Computed values

Experimentally, Ba3In2O6 (I4/mmm) has a band gap of 2.8 eV (tetragonal, powder).
Task: estimate the DD-RSH-CAM with spin-orbit coupling result for barium indium oxide (Ba3In2O6) in I4/mmm, #139.
Answer: computed band gap 3.1 eV

Q: What does hybrid DFT (HSE06) give for Na5UO2(HSO4)(SO4)3·H2O in P-1, #2?
A: The computed band gap is 4.0 eV.

In experiments on VAs (Pnma), the band gap is 0 eV (metallic, no gap).
Q: What does DFT (r2SCAN) give for vanadium arsenide (VAs) in Fm-3m, #225 (NM calculation)?
A: The computed band gap is 0.0 eV.

Task: estimate the hybrid DFT (HSE06) result for Sr3AsP2 in P-62m.
Answer: computed band gap 1.1 eV

Task: estimate the r2SCANh result for ordered Cd0.0625Zn1.9375OSe in C2, #5.
Answer: computed band gap 1.8 eV

Task: estimate the DD-r2SCANH with spin-orbit coupling result for K2TeSe2 in Cmc2_1, #36.
Answer: computed band gap 1.4 eV

Task: estimate the HSE06 with spin-orbit coupling result for MgIn2N2 in R-3m.
Answer: computed band gap 1.1 eV

Task: estimate the hybrid DFT (HSE06) result for strontium cobalt oxide (Sr3Co2O6) in R-3c, #167.
Answer: computed band gap 2.7 eV

Q: What does DFT (r2SCAN) give for Ce2AuO2 in I4/mmm?
A: The computed band gap is 0.0 eV.

Task: estimate the DFT (r2SCAN) result for uranium hafnium nitride (UHf3N4) in R-3m, #166.
Answer: computed band gap 0.0 eV

Task: estimate the DFT (r2SCAN) result for molybdenum platinum silicide (MoPt2Si3) in Pmc2_1, #26.
Answer: computed band gap 0.0 eV

Q: What does hybrid DFT (HSE06) give for bismuth molybdenum oxide (Bi6MoO12) in R-3, #148?
A: The computed band gap is 2.7 eV.